formula & symmetry & case & theory & remark & result \\
\hline
Bi$_2$BrDyO$_4$ & P4/mmm, #123 & - & hybrid DFT (HSE06) & 4f levels left out & calculated E$_g$^dir 2.84 eV; calculated energy gap including spin-orbit interaction 2.12 eV \\
Li$_3$MgPt$_2$ & Pmm2, #25 & - & r²SCAN+rVV10 & - & atomic volume 14.3 Å3/atom \\
KAuCd3 & Cmcm & neutral Cd vacancy & DFT (r2SCAN) & - & change in total supercell magnetisation on introducing a vacancy 0.00 μB \\
BrClF$_2$Pb$_2$ & P4/nmm, #129 & (001)-oriented surface & band alignment in G0W0 (on r²SCAN's bands) & - & E$_{vac}$ − E$_{VBM}$ at the G0W0 level 8.59 eV; G0W0 electron affinity of the most stable surface 3.91 eV \\
KO$_3$RbTe & P$\bar{3}$, #147 & - & DFT (r2SCAN) & - & electron polaron level below the CBM 1.54 eV; energy gain on self-trapping of an excess electron 0.59 eV; E$_{CBM}$ − E$_{level}$ for an electron self-trapped on tellurium 1.54 eV \\
AsIn$_2$Se & P4/mmm, #123 & (101)-oriented surface & DFT (PBEsol) & - & E$_{surf}$ 0.56 J/m² \\
Ba$_4$O$_{16}$Sn$_{11}$Sr & Pm, #6 & - & r²SCANh & - & ΔH$_f$ -1.92 eV per atom \\
USbAs & P4/nmm & - & r²SCAN+rVV10 & - & shear modulus 51 GPa; Young's modulus 128 GPa \\
manganese(II,III) oxide & I4$_1$/amd, #141 & - & r²SCAN+U (on a learned potential's structures, which DFT didn't relax again where its forces were small, with any size correction from that potential's own relaxations) & - & hydrogen interstitial migration energy for three-dimensional diffusion 0.561 eV \\
La$_2$O$_9$Si$_3$ & P6$_3$/m, #176 & - & an estimate of Ce³⁺'s light (PBEsol ΔSCF and a learned potential's force constants) & - & estimated ΔE$_{Stokes}$(Ce³⁺) 0.44 eV; estimated bandwidth of each component of the Ce³⁺ emission doublet at 300 K 289 meV \\
AgC$_3$N$_5$O$_5$ & P2$_1$/c, #14 & (011)-oriented surface & DFT (r2SCAN) & - & E$_{surf}$ 0.10 J/m² \\
Pd5TlAs & P4/mmm & (101) surface & DFT (r2SCAN) & - & work function Φ 4.40 eV \\
AsBe$_2$P$_3$Si$_2$ & C2, #5 & Ga-on-Si substitution & a hydrogen-like model (on r²SCAN's band mass) & a hydrogen-like estimate & acceptor energy level E$_A$ measured from the top of the valence band 0.06 eV; depth ΔE of the deepest defect level from the closer of E$_c$ and E$_v$ 0.06 eV \\
GaNV$_2$ & P6$_3$/mmc, #194 & - & DFT (PBEsol) & - & atomic volume 11.4 Å3/atom \\
Ni2Si & Pnma & (210) surface & the study of adsorption in HSE06 (starting from r²SCAN's structures) & - & C adsorption energy (HSE06) 3.099 eV; HSE06 adsorption energy of CH$_3$ 0.54 eV; ΔE$_{ads}$(C) − ΔE$_{ads}$(CH$_3$) (HSE06) 2.55 eV \\
DyLi$_3$Pd$_8$Sn$_4$ & Pm$\bar{3}$m, #221 & (110)-oriented surface & DFT (r2SCAN) & - & E$_{surf}$ 0.90 J/m² \\
YBi3O6 & Ia-3 & (110) surface & DFT (r2SCAN) & - & E$_{surf}$ 0.39 J/m² \\
Hf$_2$O$_5$Pb & Cmmm, #65 & (110)-oriented surface & DFT (r2SCAN) & - & IP 5.77 eV \\
ClGdO$_3$Se & Pnma, #62 & - & hybrid DFT (HSE06) & - & calculated band gap 6.02 eV \\
ordered Rb$_{0.5}$K$_{0.5}$Cl & R$\bar{3}$m, #166 & - & DFT (r2SCAN) & - & net spin moment 0.00 μ_B/atom \\
Cd$_2$CuGaTe$_4$ & I$\bar{4}$2m, #121 & - & DFT (r2SCAN) & - & atomic volume 31.1 Å3/atom \\
AuBaO$_2$ & C2/m, #12 & face: (1 1 0), atoms: as cut & a search for surface states (r²SCAN) & - & calculated surface band gap 0.00 eV \\
Rb2MnF4 & I4/mmm & - & r²SCAN+U+rVV10 & - & ΔH$_f$ -3.02 eV per atom \\
NZnZr$_6$ & P$\bar{1}$, #2 & - & DFT (r2SCAN) & - & net spin moment 0.00 μ_B/atom \\